Simulation summary

When HfSi2O6 (C222) (+2% uniaxial strain along [010]) is calculated with HSE06@PBE, the computed smallest direct gap is 6.832 eV. We ran r2SCAN on InP (Pa-3, no. 205) (remark: doubtful: the gap is so narrow that the bands may be crossed or inverted) and found that its computed smallest direct gap is 0.028 eV. In the lab, InP (sphalerite, F-43m) shows a band gap of 1.3 eV. We ran GW (G0W0 from LDA) on B1 BaS (-1% uniaxial strain along [110]) and found that its computed smallest direct gap is 3.584 eV. In experiments on unstrained BaS (NaCl type, Fm-3m), the smallest direct gap is 3.94 eV (single crystal, 2 K, direct gap at X point). We ran PBE on S<sub>2</sub>Ti (Pca2<sub>1</sub>, no. 29) (on the lattice of HfS2) and found that its computed smallest direct gap is 0.599 eV. We ran r2SCAN on HgMg<sub>5</sub>SSe<sub>3</sub>Te<sub>2</sub> (Cm, no. 8) (+2.4% biaxial strain in the (100) plane) and found that its computed smallest direct gap is 1.698 eV. When polar orthorhombic O<sub>2</sub>Zr (+2% biaxial strain in the (100) plane) is calculated with HSE06, the computed smallest direct gap is 5.605 eV. Experimentally, unstrained O2Zr (monoclinic, P21/c) has a smallest direct gap of 5.3 eV (electron energy loss spectroscopy). When PtS<sub>2</sub>Se<sub>2</sub>Zr (Pm, no. 6) is calculated with GW (G0W0 from PBE), the computed smallest direct gap is 1.258 eV. When In3AlB2N6 (Cm) is calculated with PBE0@PBE, the computed smallest direct gap is 2.403 eV. We ran HSE06@PBE on MoSeTe (P6<sub>3</sub>mc, no. 186) and found that its computed smallest direct gap is 1.776 eV. When O<sub>4</sub>SiSn (Cmmm, no. 65) (+1% biaxial strain in the (001) plane) is calculated with GW (G0W0 from PBE), the computed smallest direct gap is 3.943 eV. We ran PBEsol on In2GaP3 (I-4m2) and found that its computed smallest direct gap is 0.764 eV. When HfO<sub>6</sub>Pb<sub>2</sub>Ti (P4/mmm, no. 123) is calculated with rSCAN, the computed smallest direct gap is 1.992 eV. We ran HSE06@PBE on Ag<sub>2</sub>S (Cmcm, no. 63) and found that its computed smallest direct gap is 2.136 eV. When Ag2S (P21/c) is measured, the band gap is 1.1 eV (approximate). We ran GW (G0W0 from PBE) on B<sub>2</sub>PSb (P-4m2, no. 115) and found that its computed smallest direct gap is 1.177 eV. When GeSi<sub>6</sub>Sn (P-42m, no. 111) (at 1.5 GPa) is calculated with PBE0, the computed smallest direct gap is 1.398 eV. We ran GW (G0W0 from PBE) on CdI2-type Se<sub>2</sub>Sn (+0.5% uniaxial strain along [11-20]) and found that its computed smallest direct gap is 1.265 eV. In the lab, unstrained Se2Sn (CdI2 type (C6), P-3m1) shows a smallest direct gap of 1.62 eV (direct transition, optical absorption). We ran PBEsol on Al<sub>2</sub>LaO<sub>6</sub>Y (P-3m1, no. 164) (on the lattice of LaScAl2O6) and found that its computed smallest direct gap is 3.879 eV. We ran HSE06@PBE on trigonal GeSb<sub>4</sub>Te<sub>7</sub> (+1% biaxial strain in the (0001) plane, other dimensions held) (remark: doubtful: the step to a band edge, which was taken from another method's bands, may not hold here) and found that its computed smallest direct gap is 0.276 eV. When MoO<sub>12</sub>W<sub>3</sub> (Pmm2, no. 25) (+3% uniaxial strain along [001]) is calculated with SCAN, the computed smallest direct gap is 0.653 eV. We ran PBE0 on CO<sub>4</sub>Si (Cmmm, no. 65) and found that its computed smallest direct gap is 4.404 eV. When a sheet of GaS (on the lattice of GaSe) is calculated with PBE+D3(BJ), the computed smallest direct gap is 1.637 eV. When HfZrSnO6 (P3m1) is calculated with PBE, the computed smallest direct gap is 3.148 eV. When GeSiO4 (Cmmm) is calculated with PBE, the computed smallest direct gap is 2.659 eV. When AlInSb<sub>2</sub> (Cm, no. 8) (-0.75% biaxial strain in the (010) plane) is calculated with optB88-vdW, the computed smallest direct gap is 0.629 eV.